Q: What does r2SCAN give for neutral antisite Sn on the Ti sublattice (Sn_Ti) in L21 TiFe2Sn (32-atom cell)?
A: The average outward breathing displacement of the defect's nearest neighbours is 0.016 Å and the maximum host-atom displacement is 0.041 Å.

Q: What does PW91 give for neutral antisite Ge on the Si sublattice (Ge_Si) (site 2 of 5) in Ge9Si5 (Cm) (42-atom cell, Ge-rich) (remark: doubtful: it includes the strain energy of another functional's geometry)?
A: The formation energy is 0.2 eV.

Q: What does PBE give for a (010)-oriented surface of ordered Sb2Se1.5Te1.5 (C2/m) (8.3 Å film) (remark: doubtful: it includes the strain energy of another functional's geometry)?
A: The E_surf is 0.3 J/m^2.

Q: What does r2SCAN+rVV10 give for TaWS3Se (P3m1)?
A: The near-Fermi-level density of states (DOS, window half-width ≈ 0.4 eV) is 0.362 states/eV per atom.

Q: What does PBEsol give for a (11-20)-oriented surface of wurtzite Si0.5Ge0.5 (7.8 Å film, hydrogen-capped)?
A: The ionization energy is 4.8 eV.

Q: What does MACE-MPA-0 (machine-learned potential) give for Si2As3PO14 (P1)?
A: The transverse acoustic velocity v_T in polycrystalline form is 4.239 km/s and the θ_D from elastic constants is 632.0 K.

Task: estimate the PBEsol result for VB2 (Cmmm).
Answer: near-Fermi-level density of states (DOS, window half-width ≈ 0.4 eV) 0.384 states/eV per atom, orientationally averaged unscreened plasma frequency 6.134 eV and orientation-averaged ρλ product 7.155 10⁻¹⁶ Ω m²

Q: What does HSE06 give for a (11-20)-oriented surface of Mg2CdZnO4 (R3m) (7.8 Å film)?
A: The electron affinity is 4.2 eV.

Q: What does PBEsol give for AlZn3 (P63/mmc)?
A: The D_calc is 6.277 g/cm3, the mean nearest-neighbour distance is 2.695 Å, the unit-cell edge length a is 5.412 Å, the unit-cell parameter c is 4.655 Å, the Al–neighbour distance averaged over the 12 closest atoms is 2.757 Å and the Zn–neighbour distance averaged over the 12 closest atoms is 2.754 Å.

Q: What does HSE06 give for a (11-20)-oriented surface of LiSbTe2 (R-3m) (4.3 Å film)?
A: The electron affinity is 3.3 eV.

Q: What does PBEsol give for substitutional S on the N site (S_N) (site 4 of 4) in In3Al2GaN6 (Cm) (1 in 24) (remark: doubtful)?
A: The ΔE_sub is 1.3 eV.

Task: estimate the HSE06@PBE result for a 2D slab of ordered W0.5Mo0.5Se2 (C2/m) (2 layers).
Answer: calculated energy band gap 1.7 eV
Measurements on W0.5Mo0.5Se2 (monolayer, P63/mmc) find an optical gap of 1.65 eV (monolayer, 12 K, photoluminescence).

Q: What does PBE+D3(BJ) give for In2TeS (Cm)?
A: The average volume per atom is 31 A^3/atom.

Task: estimate the PBE+D3(BJ) result for a 2D slab of SnGe2S3Se3 (P31m) (1 layer) (remark: doubtful).
Answer: electron affinity 5.3 eV

Task: estimate the LDA result for a 2D slab of alpha-germanium(II) selenide (Pnma) (2 layers).
Answer: calculated energy band gap 1.0 eV
Experiment gives GeSe (Pnma) a band gap of 1.26 eV (nanostructure, 4 layers, diffuse reflectance).

Q: What does PBE+D3(BJ) give for Bi2Sb2Se3Te3 (Pm)?
A: The mean layer spacing is 9.832 Å.